DFT results

Calculations on Hf2WAg (P4/mmm, No. 123) with HISS yield a cell volume per atom of 19 Å^3/atom.
With HSE06+D3(BJ), we obtain for InAlSe2Te (Cm) (+0.8% biaxial strain in the (001) plane) a cell volume per atom of 25 Å^3/atom.
Calculations on cubic titanium disulfide with r2SCAN yield a cell volume per atom of 20 Å^3/atom. As measured, TiS2 (C2/m) has a volume of 39.12 Å³/atom (diffraction).
Calculations on zirconium monogermanide (P63/mmc, No. 194) with LDA yield a cell volume per atom of 19 Å^3/atom.
Calculations on zinc silicate (Cmmm, No. 65) with HSE06 yield a cell volume per atom of 10 Å^3/atom. In experiments on Zn2SiO4 (R-3), the volume is 12.52 Å³/atom (diffraction).
With PET-OMAD-S+D3(BJ) (machine-learned potential), we obtain for copper(III) fluoride (R-3c, No. 167) (-1.2% biaxial strain in the (10-10) plane) a cell volume per atom of 11 Å^3/atom.
Calculations on MnCo2InGa2 (I4/mmm, No. 139) with SevenNet-l3i5 (machine-learned potential) yield a cell volume per atom of 14 Å^3/atom.
Calculations on CuYCl4 (I-4) with r2SCAN yield a cell volume per atom of 28 Å^3/atom.
Calculations on PdIn2SnBi (P3m1, No. 156) with optB88-vdW yield a cell volume per atom of 28 Å^3/atom.
Calculations on NaSc2NbO6 (R3, No. 146) with r2SCAN yield a cell volume per atom of 12 Å^3/atom.
Calculations on Ti3NiPd2Ge3 (Amm2, No. 38) with r2SCAN yield a cell volume per atom of 15 Å^3/atom.
Calculations on Ag4C2SO5 (Pm, No. 6) with r2SCAN+D4 yield a cell volume per atom of 13 Å^3/atom.
With PBEsol0, we obtain for Ca2FeO3 (P-3m1, No. 164) a cell volume per atom of 12 Å^3/atom.
Calculations on Ba3InO (Pm-3m, No. 221) (+2% biaxial strain in the (001) plane) with BLYP yield a cell volume per atom of 36 Å^3/atom.
With HSE06, we obtain for Ge3Si2C (P3m1) (+1% biaxial strain in the (10-10) plane) a cell volume per atom of 18 Å^3/atom.
With MS2, we obtain for NbNi (P4/mmm, No. 123) a cell volume per atom of 14 Å^3/atom.